## Nowotny–Juza lithium zinc phosphide, -1.5% uniaxial strain along [001]
PET-MAD-S 1.6 (machine-learned potential) results
V/N: 15.4 Å³ per atom
expt.: unstrained LiZnP (F-43m): volume 16.08 Å³/atom (diffraction)